Crystal	Symmetry	System	lab value	Theory	Remark	Formation enthalpy [eV atom⁻¹]
HfMoN2O2	C2/m, no. 12	-	-	WC	doubtful: it includes the strain energy of another functional's geometry	-1.65
Hf3SSe7Zr	Cm, no. 8	2D slab, 1 ML	-	PBE+D3(BJ)	-	-1.27
Ge3Mg2SbY4	Amm2, no. 38	-	-	PET-MAD-S 1.6 (machine-learned potential)	-	-0.88
MgO6Si2Zn	C2/c, no. 15	-	-	MACE-MPA-0 (machine-learned potential)	-	-2.69
D023 titanium trialuminide	-	-	TiAl3 (γ, I4/mmm): formation enthalpy = -142.3 kJ/mol	PET-OMat-S (machine-learned potential)	-	-0.39
CsPbBrCl2	P4/mmm	-	-	PET-OMat-S+D3(BJ) (machine-learned potential)	-	-1.70
GST-225	Cm, no. 8	-	Ge2Sb2Te5 (layered tetradymite-like, P-3m1): formation enthalpy = -96.16 kJ/mol, or -0.1107 eV/atom (298 K, silver-saturated, extrapolated from 455-505 K, EMF of galvanic cells)	PET-OMat-S (machine-learned potential)	-	-0.08
Hg4Te3Se	P-43m	-	-	DFT (PBEsol)	doubtful	-0.18
clinocervantite (diantimony tetroxide)	-	-	SbO2 (phase not stated): formation enthalpy = -1.568 eV/atom (298 K)	DFT (PBEsol)	-	-1.44
3R-NbS2	R3m	-	NbS2 (phase not stated): formation enthalpy = -356 kJ/mol (298.15 K)	PBE+D3(BJ)	-	-1.17
AlInN4Sc2	Cm, no. 8	-	-	DFT (PBEsol)	-	-1.22
Pb3S5SeSn3	Cm, no. 8	-	-	PET-MAD-S 1.6 (machine-learned potential)	-	-0.57
CN2Ta3	Amm2, no. 38	-	-	WC	doubtful: it includes the strain energy of another functional's geometry	-1.17
M'-YTaO4	P2/c	-	formation enthalpy = -2067 kJ/mol (M' monoclinic, powder, 298 K, oxide melt solution calorimetry with literature oxide enthalpies)	DFT (PBEsol)	-	-3.37
fergusonite YNbO4	C2/c	-	-	DFT (PBEsol)	-	-3.25
BiGaIn2Sb2	Imm2, no. 44	-	-	DFT (PBEsol)	-	-0.03